First-principles data

DFT (r2SCAN) predicts that tolovkite (IrSbS) has a volume of 18.7 Å³/atom. Measurements on IrSbS (Pca21) find a volume of 18.23 Å³/atom (diffraction).

DFT (r2SCAN) gives tetragonal RhPtNi2 (I-4m2, tetragonal) a formation energy of -0.06 eV/atom.

HSE06+D3 gives trigonal ZrW2O8 (P-3m1, trigonal) (remark: doubtful: the cell is unstable against strain in DFT) an elastic constant C44 of 11.40 GPa and a Poisson's ratio (Hill average) of 0.296.

vdW-DF-C09 predicts that orthorhombic SnSi5C3Ge3 (Pmm2, orthorhombic) has a density of states within about 0.4 eV of the Fermi level of 0.104 states/eV per atom.